First-principles data

According to DFT (PBEsol), rhombohedral Mg₂RhAl₃ (R-3m, no. 166) has a bulk modulus of 97 GPa.
According to HSEsol, orthorhombic CaMnO₂ (Pmmn, no. 59) (under 2 GPa) has a calculated Eg of 2.82 eV.
According to DFT (PBEsol), tetragonal Sc₅Sb₄Te (I4/m, no. 87) has a c33 of 173.9 GPa, a c44 of 26.21 GPa, a ν_VRH of 0.263, a vL (polycrystal) of 4.707 km/s, a polycrystalline transverse sound velocity of 2.671 km/s and a θD from elastic constants of 304.7 K.
At the DFT (PBEsol) level, trigonal Zr₆O₂N (P-31m, no. 162) (in the unit cell of Zr₆C₂N) shows a c33 of 259.3 GPa, a c44 of 64.61 GPa, a ν_VRH of 0.257, a vL (polycrystal) of 6.118 km/s, a polycrystalline transverse sound velocity of 3.499 km/s and a θD from elastic constants of 454.6 K.
At the r2SCAN meta-GGA level, orthorhombic LaPS (Pnma, no. 62) (under uniaxial strain of +1.5% in the [100] direction) shows an electron effective mass of 0.35 m_e.
Measurements on unstrained As2S3 (phase not stated) find a smallest direct gap of 2.9 eV (single crystal, optical absorption and reflectivity). At the HSE06+D3 level, As2S3 (P-1) (-1% biaxial strain in the (001) plane) shows a calculated Eg (direct) of 3.025 eV, an elastic strain energy of 0.972 meV/atom and a mean biaxial stress (tension positive) of -0.519 GPa.
According to r2SCAN meta-GGA, orthorhombic ordered GeS₀.₂₅Se₀.₂₅Te₀.₅ (Fmm2, no. 42) has a ΔEf of -0.06 eV per atom.
At the DFT (PBEsol) level, tetragonal Ta₄RhNi (I422, no. 97) (in the unit cell of Ta₄RhSn) shows a bulk modulus of 143 GPa.
According to DFT (PBEsol), orthorhombic SrSnO3 (Pnma) (+1.8% shear strain between [001] and [010]) has a hole conductivity effective mass (directional harmonic mean) of 1.901 m_e, an elastic strain energy of 1.119 meV/atom and a τ of 1.432 GPa.
At the MS2 level, Ca2HgO2Cl2 (C2/m) shows a hole conductivity effective mass (directional harmonic mean) of 1.586 m_e.
At the r2SCAN meta-GGA level, tetragonal Cu₈Sn (I4/mmm, no. 139) shows a bulk modulus of 145 GPa.
According to PET-OMAD-S (machine-learned potential), tetragonal Nb₆MoRu (I4/mmm, no. 139) has a ΔEf of -0.12 eV per atom.
At the DFT (PBEsol) level, CdHgZn3S5 (R3m) shows an electron effective mass of 0.11 m_e.
At the BEEF-vdW level, tetragonal ScPt₆Bi (P4/mmm, no. 123) shows a ΔEf of -0.53 eV per atom.
At the DFT-LDA level, orthorhombic MnRhNiZn (Pmmm, no. 47) shows an atomic volume of 12.0 Å^3/atom.
At the r2SCAN meta-GGA level, tetragonal Zr₉Pd₁₁ (I4/m, no. 87) (under 4 GPa) shows a calculated Eg of 0.00 eV.
At the PET-MAD-S 1.6 (machine-learned potential) level, orthorhombic YSn₂ (Cmcm, no. 63) (+2.4% biaxial strain parallel to (001)) shows an atomic volume of 27.1 Å^3/atom.
According to DFT (PBEsol), rhombohedral SrAsH (R3m, no. 160) (+1.5% biaxial strain parallel to (0001)) has a hole conductivity effective mass (directional harmonic mean) of 0.227 m_e, a median optical excitation energy of 3.613 eV, an elastic strain energy of 2.078 meV/atom and a mean biaxial stress (tension positive) of 1.057 GPa.
At the DFT (PBEsol) level, CaNb2O6 (C2/m) (remark: doubtful) shows a hole conductivity effective mass (directional harmonic mean) of 1.374 m_e.
At the PET-OMAD-S (machine-learned potential) level, orthorhombic ordered In₀.₅Al₀.₅P₀.₅Sb₀.₅ (Pmmm, no. 47) shows a lowest zone-centre optic mode frequency (negative when imaginary) of -119.6 cm-1.
At the MS0 level, cubic UNi₂In (Fm-3m, no. 225) shows an atomic volume of 16.1 Å^3/atom.
At the HSE06 hybrid DFT level, trigonal In₂AgAu₃Sn₃ (P3m1, no. 156) shows an atomic volume of 23.7 Å^3/atom.
According to DFT (PBEsol), rhombohedral ordered Ca₀.₅Sr₀.₅S₀.₅Te₀.₅ (R3m, no. 160) has a ΔEf of -1.91 eV per atom.
At the r2SCAN meta-GGA level, trigonal CdSbAs (P3m1, no. 156) shows a DOS near EF (about ±0.2 eV) of 0.365 states/eV per atom, a Hill-averaged shear modulus GH of 22.79 GPa, a VRH-averaged elastic modulus E of 59.04 GPa, a c11 of 85.67 GPa, a c12 of 23.64 GPa and a c13 of 35.63 GPa.
According to rSCAN, trigonal In₂Al₄N₃As₃ (P3m1, no. 156) (sheared by +3% between the [0001] and [1-100] axes) has a calculated Eg of 0.00 eV.
According to HSE06+BSE, Na3LiS4 (Amm2) has a binding energy Eb of the lowest-energy direct exciton of 1.799 eV.
According to DFT (PBEsol), orthorhombic ordered HgS₀.₂Te₀.₈ (Imm2, no. 44) has a ΔEf of -0.14 eV per atom.
At the r2SCANh level, monoclinic C₆H₆N₂O₄Se (Cc, no. 9) shows a calculated Eg of 3.73 eV.
According to r2SCAN+rVV10, monoclinic NaCrHfTe₄ (Cm, no. 8) (nonmagnetic calculation) has a calculated Eg of 0.00 eV.
According to HSE06 hybrid DFT, B2 LaIn has a DOS near EF (about ±0.2 eV) of 0.354 states/eV per atom and a ⟨vF⟩ of 4.543 10⁵ m/s.
According to PET-MAD-S 1.6 (machine-learned potential), tetragonal BaAgCuPb₂ (P4/nmm, no. 129) has a bulk modulus of 49 GPa.
In the lab, C2H3N (Cmc21) shows a = 6.187, b = 5.282, c = 7.887 Å (206 K, diffraction, on the paper's own axes). At the HSE06+D3 level, beta-acetonitrile (methyl cyanide) (under uniaxial strain of +3% in the [010] direction) (remark: doubtful: two programs disagree under rVV10) shows an a of 5.942 Å.